| Formula | Space group | Case | Theory | Result | experiment |
|---|---|---|---|---|---|
| hexagonal AlInSc2O6 | P-6m2, hexagonal | - | MACE-MPA-0 (machine-learned potential) | shear modulus (Hill average) 63.41 GPa; Young's modulus (Hill average) 168.5 GPa; elastic constant C11 245.7 GPa; elastic constant C12 154.9 GPa; elastic constant C13 110.0 GPa; elastic constant C33 238.3 GPa | - |
| cubic SnTiSrBaO6 | F-43m, cubic | - | MACE-MPA-0 (machine-learned potential) | shear modulus (Hill average) 93.86 GPa; Young's modulus (Hill average) 233.1 GPa; elastic constant C11 272.7 GPa; elastic constant C12 89.29 GPa; elastic constant C44 95.34 GPa | - |
| trigonal Zr6CN5 | P-3m1, trigonal | - | PET-MAD-S 1.6 (machine-learned potential) | shear modulus (Hill average) 140.3 GPa; Young's modulus (Hill average) 344.9 GPa; elastic constant C11 391.4 GPa; elastic constant C12 110.4 GPa; elastic constant C13 137.1 GPa; elastic constant C33 357.8 GPa | - |
| TaAl5 | P6322 | - | PET-MAD-S 1.6 (machine-learned potential) | shear modulus (Hill average) 64.62 GPa; Young's modulus (Hill average) 161.4 GPa; elastic constant C11 172.5 GPa; elastic constant C12 73.47 GPa; elastic constant C13 57.96 GPa; elastic constant C33 249.1 GPa | - |
| hexagonal Ba2CsAsCl2 | P-6m2, hexagonal | - | PBE | shear modulus (Hill average) 9.78 GPa; Young's modulus (Hill average) 25.31 GPa; elastic constant C11 36.66 GPa; elastic constant C12 16.85 GPa; elastic constant C13 9.50 GPa | - |
| monoclinic Sn4CuAu3 | P2/m, monoclinic | - | PET-OMat-S (machine-learned potential) | shear modulus (Hill average) 22.93 GPa; Young's modulus (Hill average) 62.12 GPa | - |
| Na3CaLaSe4 | P-43m | - | SevenNet-l3i5 (machine-learned potential) | shear modulus (Hill average) 10.18 GPa; Young's modulus (Hill average) 27.94 GPa; elastic constant C11 50.07 GPa; elastic constant C12 29.91 GPa; elastic constant C44 10.24 GPa; Poisson's ratio (Hill average) 0.373 | - |
| zinc-blende Si0.5Ge0.5 | - | - | PBEsol | shear modulus (Hill average) 56.30 GPa; Young's modulus (Hill average) 137.3 GPa; energy relative to the Imm2 structure 4.70 meV/atom | - |
| cubic AlInCu | F-43m, cubic | - | SevenNet-0 (machine-learned potential) | shear modulus (Hill average) 15.37 GPa; Young's modulus (Hill average) 43.09 GPa; elastic constant C11 96.26 GPa; elastic constant C12 61.74 GPa; elastic constant C44 14.22 GPa; Poisson's ratio (Hill average) 0.402 | - |
| orthorhombic ZnCdSeTe | Pmm2, orthorhombic | - | PBE+D3(BJ) | shear modulus (Hill average) 12.25 GPa; Young's modulus (Hill average) 32.01 GPa | - |
| BeSeO4 | I-4 | - | LAK | shear modulus (Hill average) 29.21 GPa; Young's modulus (Hill average) 68.91 GPa; elastic constant C11 75.47 GPa; elastic constant C12 -9.34 GPa; elastic constant C13 33.13 GPa | - |
| MgHgSeTe | Pmm2 | - | PBEsol+D3 | shear modulus (Hill average) 11.19 GPa; Young's modulus (Hill average) 31.11 GPa; Poisson's ratio (Hill average) 0.390; longitudinal speed of sound in a polycrystal 3.241 km/s; transverse speed of sound in a polycrystal 1.376 km/s | - |
| trigonal TiNb2O6 | P-3m1, trigonal | - | SevenNet-0 (machine-learned potential) | shear modulus (Hill average) 69.34 GPa; Young's modulus (Hill average) 186.6 GPa; elastic constant C11 283.5 GPa; elastic constant C12 148.1 GPa; elastic constant C13 169.6 GPa; elastic constant C33 274.6 GPa | - |
| monoclinic ordered AlP0.25As0.75 | Cm, monoclinic | - | SevenNet-l3i5 (machine-learned potential) | shear modulus (Hill average) 32.98 GPa; Young's modulus (Hill average) 85.74 GPa; Poisson's ratio (Hill average) 0.300; Vickers hardness (empirical estimate) 4.980 GPa; longitudinal speed of sound in a polycrystal 5.894 km/s; transverse speed of sound in a polycrystal 3.151 km/s | - |
| trigonal Al2GaP3 | P3m1, trigonal | - | GFN1-xTB (tight binding) | shear modulus (Hill average) 35.11 GPa; Young's modulus (Hill average) 89.13 GPa; elastic constant C11 117.0 GPa; elastic constant C12 41.24 GPa; elastic constant C13 35.03 GPa; elastic constant C33 122.9 GPa | - |
| cubic Sn3N4 (tin nitride) | I-43d, cubic | - | LDA | shear modulus (Hill average) 56.75 GPa; Young's modulus (Hill average) 144.7 GPa; elastic constant C11 142.3 GPa; elastic constant C12 89.90 GPa; elastic constant C44 94.56 GPa | Sn3N4 (γ, spinel, Fd-3m): shear modulus 64 GPa (nanoindentation) |
| rutile titanium dioxide | P4_2/mnm, tetragonal | - | rigid-ion Morse (force field) | shear modulus (Hill average) 131.7 GPa; Young's modulus (Hill average) 331.0 GPa; elastic constant C11 348.0 GPa; elastic constant C12 160.4 GPa; elastic constant C13 144.8 GPa; elastic constant C33 456.6 GPa | shear modulus 115 GPa (rutile, isotropic average), Young's modulus 283 GPa (rutile, ceramic), C11 269 GPa, C12 177 GPa (rutile, 298 K), C13 147 GPa (rutile, single crystal), C33 484 GPa (single crystal, 300 K) |
| Ga2PAs | P3m1 | on the lattice of In2PAs | GFN1-xTB (tight binding) | shear modulus (Hill average) 25.85 GPa; Young's modulus (Hill average) 59.19 GPa; elastic constant C11 65.31 GPa; elastic constant C12 13.03 GPa; elastic constant C13 6.75 GPa; elastic constant C33 66.55 GPa | - |
| willemite-II silicon nitride | I-43d, cubic | - | MACE-MPA-0 (machine-learned potential) | shear modulus (Hill average) 152.8 GPa; Young's modulus (Hill average) 383.0 GPa; elastic constant C11 383.2 GPa; elastic constant C12 197.4 GPa; elastic constant C44 213.1 GPa; Poisson's ratio (Hill average) 0.254 | Si3N4 (phase not stated): shear modulus 123 GPa (ceramic, hot-pressed), Young's modulus 310 GPa (bulk ball), Poisson's ratio 0.26 (298 K) |
| wurtzite cadmium telluride | P6_3mc, hexagonal | - | PET-MAD-S 1.6 (machine-learned potential) | shear modulus (Hill average) 13.29 GPa; Young's modulus (Hill average) 35.70 GPa; elastic constant C11 57.20 GPa; elastic constant C12 30.61 GPa; elastic constant C13 25.35 GPa; elastic constant C33 64.86 GPa | CdTe (F-43m): shear modulus 13.9 GPa (polycrystal); CdTe (phase not stated): Young's modulus 35.9 GPa (polycrystal, 77 K, hot-pressed Irtran) |
| rock-salt indium nitride | - | - | revTPSS | shear modulus (Hill average) 104.2 GPa; Young's modulus (Hill average) 261.5 GPa; elastic constant C11 298.2 GPa; elastic constant C12 117.7 GPa; elastic constant C44 114.7 GPa; Poisson's ratio (Hill average) 0.255 | - |
| monoclinic CaCdMg2Se4 | Cm, monoclinic | - | PBEsol | shear modulus (Hill average) 9.15 GPa; Young's modulus (Hill average) 25.64 GPa; Poisson's ratio (Hill average) 0.401; longitudinal speed of sound in a polycrystal 3.839 km/s; transverse speed of sound in a polycrystal 1.563 km/s | - |
| hexagonal Li3As (lithium arsenide) | P6_3/mmc, hexagonal | - | PET-OMAD-S (machine-learned potential) | shear modulus (Hill average) 30.02 GPa; Young's modulus (Hill average) 69.79 GPa; elastic constant C11 88.12 GPa; elastic constant C12 17.22 GPa; elastic constant C13 1.29 GPa; elastic constant C33 94.59 GPa | - |
| rhombohedral HfSi4C5 | R3m, rhombohedral | - | PET-OMat-S (machine-learned potential) | shear modulus (Hill average) 94.90 GPa; Young's modulus (Hill average) 243.8 GPa; Poisson's ratio (Hill average) 0.284; longitudinal speed of sound in a polycrystal 7.799 km/s; transverse speed of sound in a polycrystal 4.282 km/s; elastic Debye temperature 634.1 K | - |